Calculated properties

r2SCAN run on corundum-type vanadium sesquioxide finished: unit cell dimension a = 4.962 angstrom, c lattice constant = 13.952 angstrom [measured: a = 4.952, c = 14.003 Å (corundum, single crystal, metallic phase)]
r2SCANh run on PtSe2 (space group P-3m1) finished: unit cell dimension a = 3.700 angstrom, c lattice constant = 5.917 angstrom [measured: a = 3.724, c = 5.062 Å (trigonal, C6)]
revPBE run on hexagonal Sc₅Ge₃ (space group P6₃/mcm) finished: unit cell dimension a = 8.017 angstrom, c lattice constant = 5.954 angstrom [measured: a = 7.94, c = 5.88 Å (hexagonal)]
vdW-DF3-opt2 run on monoclinic lanthanum phosphate finished: unit cell dimension a = 6.502 angstrom, unit-cell parameter b = 7.078 angstrom, c lattice constant = 8.285 angstrom, angle between the a and c axes = 126.55 ° [measured: a = 6.839, b = 7.075, c = 6.508 Å (monazite, P21/n setting, powder XRD, on the paper's own axes)]
RPBE run on orthorhombic Ba₃GeS₅ (space group Pnma) finished: unit cell dimension a = 12.463 angstrom, unit-cell parameter b = 9.686 angstrom, c lattice constant = 8.938 angstrom [measured: a = 12.053, b = 9.55, c = 8.598 Å (296 K, diffraction, on the paper's own axes)]
r2SCAN0 run on tetragonal La₃Si₂ (space group P4/mbm) finished: unit cell dimension a = 7.975 angstrom, c lattice constant = 4.482 angstrom [measured: a = 7.87, c = 4.5 Å]
r2SCAN+D4 run on orthorhombic lithium thiogermanate (space group Pnma) finished: unit cell dimension a = 13.994 angstrom, unit-cell parameter b = 7.707 angstrom, c lattice constant = 6.137 angstrom [measured: a = 14.034, b = 7.755, c = 6.15 Å (diffraction, on the paper's own axes)]
optB86b-vdW run on monoclinic sodium trititanate (space group P2₁/m) finished: unit cell dimension a = 8.566 angstrom, unit-cell parameter b = 3.798 angstrom, c lattice constant = 9.138 angstrom, angle between the a and c axes = 101.80 °